[r2SCAN meta-GGA] La₃AlO₆ in Cmc2₁, orthorhombic: total magnetic moment per atom = 0.00 μ_B/atom
[r2SCAN+rVV10] La₂CrO₆ in C2/c, monoclinic: total magnetic moment per atom = 0.00 μ_B/atom
[r2SCAN meta-GGA] CeSb (cerium antimonide) in Fm3̄m, cubic (remark: the magnetic order is undecided): total magnetic moment per atom = 0.00 μ_B/atom; vs lab value: saturation moment per atom 1 μB (field-aligned paramagnetic phase above the 1/3 plateau, single crystal, SQUID magnetometry)
[r2SCAN meta-GGA] thortveitite-type Ca2As2O7 in C2/m: total magnetic moment per atom = 0.00 μ_B/atom
[r2SCAN meta-GGA] Y₂Zn₅Si in Cmcm, orthorhombic: total magnetic moment per atom = 0.00 μ_B/atom
[r2SCAN+rVV10] zinc-blende aluminum arsenide in F4̄3m, cubic: total magnetic moment per atom = 0.00 μ_B/atom
[r2SCAN meta-GGA] α-aluminum: total magnetic moment per atom = 0.00 μ_B/atom
[r2SCAN meta-GGA] ordered Mg₀.₅Hg₀.₅Se in I4̄2d, tetragonal: total magnetic moment per atom = 0.00 μ_B/atom
[r2SCAN meta-GGA] chalcopyrite zinc germanium arsenide in I4̄2d, tetragonal: total magnetic moment per atom = 0.00 μ_B/atom
[r2SCAN meta-GGA] Hf₂C in P4₂/mnm, tetragonal: total magnetic moment per atom = 0.00 μ_B/atom
[r2SCAN meta-GGA] L12 hafnium trialuminide: total magnetic moment per atom = 0.00 μ_B/atom
[r2SCAN meta-GGA] NaNb₆Te₈ in P3̄, trigonal: total magnetic moment per atom = 0.00 μ_B/atom
[r2SCAN meta-GGA] CdGa2SnAs4 in I-4: total magnetic moment per atom = 0.00 μ_B/atom
[r2SCAN meta-GGA] Y2Mo3Si4 in P21/c: total magnetic moment per atom = 0.00 μ_B/atom
[r2SCAN meta-GGA] Sr2LaAu6 in P6/mmm: total magnetic moment per atom = 0.00 μ_B/atom
[r2SCAN meta-GGA] NdAu₂Al₂ in P4/nmm, tetragonal (remark: 4f moments left out): total magnetic moment per atom = 0.00 μ_B/atom
[r2SCAN meta-GGA] YRh₆Si₄ in P6̄m2, hexagonal: total magnetic moment per atom = 0.00 μ_B/atom
[r2SCAN meta-GGA] Ga₈BiAs₇ in F4̄3m, cubic: total magnetic moment per atom = 0.00 μ_B/atom
[r2SCAN meta-GGA] BeCdSn2P4 in I-4: total magnetic moment per atom = 0.00 μ_B/atom
[r2SCAN meta-GGA] Y₄Mg₃O₉ in R32, rhombohedral: total magnetic moment per atom = 0.00 μ_B/atom
[r2SCAN meta-GGA] Pb₂O₃ (lead sesquioxide) in P2₁/c, monoclinic: total magnetic moment per atom = 0.00 μ_B/atom
[r2SCAN meta-GGA] fluorite-type CoSi2 in Fm-3m: total magnetic moment per atom = 0.00 μ_B/atom
[r2SCAN meta-GGA] AgAlTe2 in I-42d: total magnetic moment per atom = 0.00 μ_B/atom
[r2SCAN+rVV10] beta-K2SO4-type cesium selenate: total magnetic moment per atom = 0.00 μ_B/atom
[r2SCAN+rVV10] Cu₂BeGeSe₄ in I4̄2m, tetragonal: total magnetic moment per atom = 0.00 μ_B/atom
[r2SCAN meta-GGA] K₂HfO₃ in Pnma, orthorhombic: total magnetic moment per atom = 0.00 μ_B/atom
[r2SCAN meta-GGA] YTa₂N₄ in Pnma, orthorhombic: total magnetic moment per atom = 0.00 μ_B/atom
[r2SCAN meta-GGA] Ag2InGaS4 in I-4: total magnetic moment per atom = 0.00 μ_B/atom
[r2SCAN meta-GGA] monazite-type thorium silicate: total magnetic moment per atom = 0.00 μ_B/atom
[r2SCAN meta-GGA] Mn2Co3Si in P-3m1: total magnetic moment per atom = 1.50 μ_B/atom
[r2SCAN meta-GGA] NbMn₂Ni₉ in P4/mmm, tetragonal (remark: the magnetic order is undecided): total magnetic moment per atom = 0.94 μ_B/atom
[r2SCAN meta-GGA] Y2Sn in Pnma: total magnetic moment per atom = 0.00 μ_B/atom